Calculated properties

Cr3Si-type Mo₃Si by SCAN => volume 14.5 Å³/atom; vs expt.: volume = 14.64 Å³/atom (diffraction)
Na6SiWO8 (P2) by PET-OMat-S (machine-learned potential) => volume 12.3 Å³/atom
orthorhombic Cu₂GeSe₃ by PBE => volume 22.5 Å³/atom; vs expt.: Cu2GeSe3 (Cc): volume = 21.48 Å³/atom (293 K, diffraction)
monoclinic S3 Se1 W2 (Cm), at 4 GPa by PBE+D3(BJ) => volume 17.0 Å³/atom
Si-XII by PBE => volume 18.2 Å³/atom; vs expt.: Si (Fd-3m): volume = 20.02 Å³/atom (diffraction)
Y2Ni2SiTe (R3m), -1% biaxial strain in the (0001) plane by LDA => volume 18.7 Å³/atom
trigonal magnesium zinc oxide (MgZnO₂) (P3m1), (0001) plane strained biaxially by -1% by LDA => volume 11.4 Å³/atom
bcc Nb by LDA => volume 17.1 Å³/atom; vs expt.: volume = 17.98 Å³/atom (diffraction)
tetragonal yttrium niobium oxide (YNbO₄) (P4̄m2), at 5 GPa by r²SCAN => volume 11.2 Å³/atom; vs expt.: YNbO4 (C2/c) at ambient pressure: volume = 12.36 Å³/atom (diffraction)
trigonal Mo1 Se1 Te1 (P3m1), (0001) plane strained biaxially by -0.75% by PET-OMat-S+D3(BJ) (machine-learned potential) => volume 21.7 Å³/atom
monoclinic iron nickel silicide (FeNiSi₂) (P2₁), +1% [100] uniaxial strain by PBE => volume 11.2 Å³/atom
hexagonal Mo1 S1 Se1 (P6₃mc) by rev-vdW-DF2 => volume 19.5 Å³/atom
CuPt-ordered In₂PAs, (0001) plane strained biaxially by -1% by GFN1-xTB (tight binding) => volume 26.9 Å³/atom
trigonal As1 Ga2 N1 (P3m1) by r²SCAN => volume 16.7 Å³/atom
tetragonal magnesium zinc oxide (Mg₃ZnO₄) (P4/mmm), -3.6% [001] uniaxial strain by PET-OMat-S (machine-learned potential) => volume 9.7 Å³/atom
HfNbN2 (P-6m2) by MACE-MPA-0 (machine-learned potential) => volume 11.4 Å³/atom
NiMoP2 (P63/mmc), -1.2% uniaxial strain along [0001] by MACE-MPA-0 (machine-learned potential) => volume 13.2 Å³/atom
cubic Ti₂C, (001) plane strained biaxially by +3% by PBE => volume 13.8 Å³/atom
anhydrite (CaSO4) (Cmcm), -0.8% biaxial strain in the (001) plane by PBEsol => volume 12.4 Å³/atom; vs expt.: unstrained CaSO4 (Cmcm): volume = 12.71 Å³/atom (diffraction)
hexagonal Sb (P6₃/mmc) by PET-OMat-S (machine-learned potential) => volume 30.6 Å³/atom; vs expt.: volume = 25.11 Å³/atom (diffraction)
trigonal C2 Si1 Sn1 (P3m1), (0001) plane strained biaxially by -1.5% by RPBE+D3 => volume 13.0 Å³/atom
Sr2PdHgO4 (P4/mmm) by LDA => volume 16.7 Å³/atom
orthorhombic intermetallic TiWAl₂ (Cmmm) by MS2 => volume 15.4 Å³/atom
orthorhombic vanadium tungsten molybdenum sulfide (V₂WMoS₈) (Pmm2) by LDA => volume 16.4 Å³/atom